First-principles data

GGA-PBEsol run on rhombohedral InZrS2 in R3m, no. 160, compare: mixture finished: volume V from the PBE functional revised for solids (PBEsol) = 21.44 Å³/atom, E_form at the PBEsol level = -1.186 eV per atom
GGA-PBEsol run on orthorhombic BaAgH in Cmcm, no. 63, compare: mixture finished: volume V from the PBE functional revised for solids (PBEsol) = 23.04 Å³/atom, E_form at the PBEsol level = -0.321 eV per atom
GGA-PBEsol run on tetragonal Mg2PdIn2 in P4/mmm, no. 123, compare: mixture finished: volume V from the PBE functional revised for solids (PBEsol) = 20.18 Å³/atom, E_form at the PBEsol level = -0.345 eV per atom
GGA-PBEsol run on Mg3AlN3 in R3m, compare: mixture finished: volume V from the PBE functional revised for solids (PBEsol) = 11.85 Å³/atom, E_form at the PBEsol level = -0.930 eV per atom
GGA-PBEsol run on monoclinic Li3(N3)Br2 in C2/m, no. 12, compare: mixture finished: volume V from the PBE functional revised for solids (PBEsol) = 15.43 Å³/atom, E_form at the PBEsol level = -0.871 eV per atom
GGA-PBEsol run on cubic CaNiH3 in Pm-3m, no. 221, compare: mixture finished: volume V from the PBE functional revised for solids (PBEsol) = 8.42 Å³/atom, E_form at the PBEsol level = -0.553 eV per atom [measured: volume 8.96 Å³/atom (diffraction)]
GGA-PBEsol run on rhombohedral Ti3B2C2 in R-3m, no. 166, compare: mixture finished: volume V from the PBE functional revised for solids (PBEsol) = 9.26 Å³/atom, E_form at the PBEsol level = -0.997 eV per atom
GGA-PBEsol run on orthorhombic K2Se5 (potassium pentaselenide) in Cmcm, no. 63, compare: mixture finished: volume V from the PBE functional revised for solids (PBEsol) = 27.62 Å³/atom, E_form at the PBEsol level = -0.594 eV per atom